{"formula": "TiSn4C5", "sg": "P3m1", "xc": "DFT (r2SCAN)", "mass density [g cm⁻³]": 6.251, "mean nearest-neighbor separation [Å]": 2.137, "unit cell dimension a [Å]": 3.533, "lattice parameter c [Å]": 14.32, "avg. NN distance at the Ti site (4 neighbors) [Å]": 2.090}
{"formula": "CdSnF6", "sg": "R-3", "lab value": "a = 5.37, c = 14.47 Å (diffraction)", "xc": "DFT-PBEsol", "remark": "doubtful", "mass density [g cm⁻³]": 4.714, "mean nearest-neighbor separation [Å]": 2.009, "unit cell dimension a [Å]": 5.349, "lattice parameter c [Å]": 14.72, "avg. NN distance at the Sn site (6 neighbors) [Å]": 1.979}
{"formula": "Cr2Ru3Rh3Hg4", "sg": "Pmmm", "xc": "DFT-PBEsol", "mass density [g cm⁻³]": 13.78, "mean nearest-neighbor separation [Å]": 2.666, "unit cell dimension a [Å]": 2.864, "lattice parameter b [Å]": 5.789, "lattice parameter c [Å]": 11.04, "avg. NN distance at the Hg site (14 neighbors) [Å]": 2.999}
{"formula": "tetragonal Pb4AlCu3Ca2", "sg": "P-4m2", "xc": "DFT (r2SCAN)", "mass density [g cm⁻³]": 8.008, "mean nearest-neighbor separation [Å]": 2.821, "unit cell dimension a [Å]": 4.456, "lattice parameter c [Å]": 11.77, "first-shell ⟨d⟩ at the Pb site [Å]": 2.752}
{"formula": "monoclinic Zn4Ru2Lu3", "sg": "C2/m", "xc": "DFT (r2SCAN)", "mass density [g cm⁻³]": 10.17, "mean nearest-neighbor separation [Å]": 2.673, "unit cell dimension a [Å]": 10.11, "lattice parameter b [Å]": 4.213, "lattice parameter c [Å]": 8.614, "cell angle beta (conventional cell) [deg]": 118.3}
{"formula": "tetragonal ZnFeTa2", "sg": "P4/mmm", "xc": "DFT-PBEsol", "mass density [g cm⁻³]": 13.63, "mean nearest-neighbor separation [Å]": 2.656, "unit cell dimension a [Å]": 2.864, "lattice parameter c [Å]": 7.174, "avg. NN distance at the Ta site (13 neighbors) [Å]": 2.800}
{"formula": "cubic Fr2TeCl6", "sg": "Fm-3m", "case": "(110) in-plane biaxial strain of +1.6%", "xc": "hybrid DFT (HSE06)", "mass density [g cm⁻³]": 3.979, "mean nearest-neighbor separation [Å]": 2.824, "smallest first-neighbour distance of tellurium [Å]": 2.540, "longest Te bond length in the first coordination shell [Å]": 2.544}
{"formula": "trigonal AlMoCo7Ta3", "sg": "P3m1", "xc": "DFT (r2SCAN)", "remark": "doubtful", "mass density [g cm⁻³]": 11.54, "mean nearest-neighbor separation [Å]": 2.476, "unit cell dimension a [Å]": 4.778, "lattice parameter c [Å]": 7.850, "avg. NN distance at the Mo site (6 neighbors) [Å]": 2.464}
{"formula": "InAlPSb", "sg": "P3m1", "xc": "DFT (r2SCAN)", "mass density [g cm⁻³]": 4.448, "mean nearest-neighbor separation [Å]": 2.496, "unit cell dimension a [Å]": 4.261, "lattice parameter c [Å]": 6.992, "avg. NN distance at the Al site (4 neighbors) [Å]": 2.574}
{"formula": "PS2", "sg": "C2", "xc": "HSE06+D3", "mass density [g cm⁻³]": 2.171, "mean nearest-neighbor separation [Å]": 2.090, "unit cell dimension a [Å]": 13.52, "lattice parameter b [Å]": 4.378, "lattice parameter c [Å]": 11.74, "cell angle beta (conventional cell) [deg]": 123.2}
{"formula": "orthorhombic Ni2IrCoSi4", "sg": "Pmm2", "xc": "DFT-PBEsol", "mass density [g cm⁻³]": 8.473, "mean nearest-neighbor separation [Å]": 2.326, "unit cell dimension a [Å]": 2.884, "lattice parameter b [Å]": 3.391, "lattice parameter c [Å]": 9.637, "avg. NN distance at the Ir site (10 neighbors) [Å]": 2.590}
{"formula": "rhombohedral Pb2AuPt", "sg": "R-3m", "xc": "DFT (r2SCAN)", "mass density [g cm⁻³]": 13.72, "unit cell dimension a [Å]": 4.047, "lattice parameter c [Å]": 20.64, "shortest Au–X distance (X any atom) [Å]": 2.977}